Simulation summary

- orthorhombic Sn₂Ag₃Au₃ [Pmm2, orthorhombic]: MACE-MPA-0 (machine-learned potential) (remark: without LO-TO splitting) highest zone-center phonon frequency 128 cm⁻¹
- orthorhombic CuCoSi₂ [Pmc2₁, orthorhombic]: DFT-PBEsol (remark: without LO-TO splitting) highest zone-center phonon frequency 407 cm⁻¹
- hexagonal AuCaAs [P6₃/mmc, hexagonal], +1% (10-10) biaxial strain: DFT-PBEsol (remark: without LO-TO splitting) highest zone-center phonon frequency 209 cm⁻¹
- trigonal ordered Ge₀.₆₂₅Si₀.₃₇₅ [P3m1, trigonal], +0.5% (0001) biaxial strain: DFT (LDA) (remark: without LO-TO splitting) highest zone-center phonon frequency 407 cm⁻¹
- rhombohedral ordered Zn₀.₂₅Hg₀.₇₅Se₀.₁₂₅S₀.₁₂₅Te₀.₇₅ [R3m, rhombohedral]: Stillinger-Weber (force field) (remark: without LO-TO splitting) highest zone-center phonon frequency 378 cm⁻¹
- hexagonal Na₆PBi [P-6m2, hexagonal], +2.25% (0001) biaxial strain: DFT-PBEsol (remark: without LO-TO splitting) highest zone-center phonon frequency 217 cm⁻¹
- monoclinic Al₂S₃ [Cc, monoclinic]: PET-OMat-S (machine-learned potential) (remark: without LO-TO splitting) highest zone-center phonon frequency 491 cm⁻¹
- tetragonal AlIn₂P₂Sb [I-4m2, tetragonal], -0.75% (001) biaxial strain: DFT-PBE (remark: without LO-TO splitting) highest zone-center phonon frequency 369 cm⁻¹
- InAlO3 [P63/mmc], at 1.5 GPa: DFT-PBEsol (remark: without LO-TO splitting) highest zone-center phonon frequency 769 cm⁻¹
- trigonal ordered Sn₀.₅Si₀.₅O₂ [P321, trigonal]: MACE-MPA-0 (machine-learned potential) (remark: without LO-TO splitting) highest zone-center phonon frequency 1126 cm⁻¹
- fluorite-type NbH2 [Fm-3m]: MACE-MPA-0 (machine-learned potential) (remark: without LO-TO splitting) highest zone-center phonon frequency 1322 cm⁻¹
- Ti2RhCu [P4/mmm]: MACE-MPA-0 (machine-learned potential) (remark: without LO-TO splitting) highest zone-center phonon frequency 253 cm⁻¹
- rhombohedral LuGaO₃ [R3, rhombohedral]: MACE-MPA-0 (machine-learned potential) (remark: without LO-TO splitting) highest zone-center phonon frequency 621 cm⁻¹
- trigonal ordered In₀.₇₅Ga₀.₂₅Se₀.₅S₀.₅ [P3m1, trigonal]: PBE+D3(BJ) (remark: without LO-TO splitting) highest zone-center phonon frequency 285 cm⁻¹
- 2H-WSSe, +1% (0001) biaxial strain: rev-vdW-DF2 (remark: without LO-TO splitting) highest zone-center phonon frequency 405 cm⁻¹ [experimental value: WSSe (P3m1): highest zone-centre phonon 422 cm⁻¹ (film, 1 layer, 10 K, Raman)]
- rhombohedral GeTe, -2% (0001) biaxial strain: DFT-PBEsol (remark: without LO-TO splitting) highest zone-center phonon frequency 129 cm⁻¹ [experimental value: unstrained GeTe (rhombohedral, R3m): highest zone-centre phonon 122 cm⁻¹ (A1 mode, Raman)]
- wurtzite GaSb, +2.4% strain applied along the [11-20] axis: DFT-r2SCAN (remark: without LO-TO splitting) highest zone-center phonon frequency 224 cm⁻¹ [experimental value: GaSb (F-43m): highest zone-centre phonon 226 cm⁻¹ (by Raman scattering, on a bulk sample)]
- orthorhombic PdSi: DFT-PBEsol (remark: without LO-TO splitting) highest zone-center phonon frequency 385 cm⁻¹
- orthorhombic AlGa₂As₃ [Imm2, orthorhombic], +2% (001) biaxial strain: DFT-PBEsol (remark: without LO-TO splitting) highest zone-center phonon frequency 343 cm⁻¹
- orthorhombic Pb₂ZrCaSi₂ [Imm2, orthorhombic]: PET-OMat-S (machine-learned potential) (remark: without LO-TO splitting) highest zone-center phonon frequency 352 cm⁻¹
- monoclinic GaSbTe₃ [Cc, monoclinic]: PET-OMAD-S (machine-learned potential) (remark: without LO-TO splitting) highest zone-center phonon frequency 210 cm⁻¹
- trigonal ordered Ga₀.₅Al₀.₅N [P3m1, trigonal], +2% strain applied along the [11-20] axis: DFT-PBEsol (remark: without LO-TO splitting) highest zone-center phonon frequency 694 cm⁻¹
- B20 RuSi: PET-OMat-S (machine-learned potential) (remark: without LO-TO splitting) highest zone-center phonon frequency 430 cm⁻¹
- beta-AlCo, +1% strain applied along the [111] axis: MACE-MPA-0 (machine-learned potential) (remark: without LO-TO splitting) highest zone-center phonon frequency 290 cm⁻¹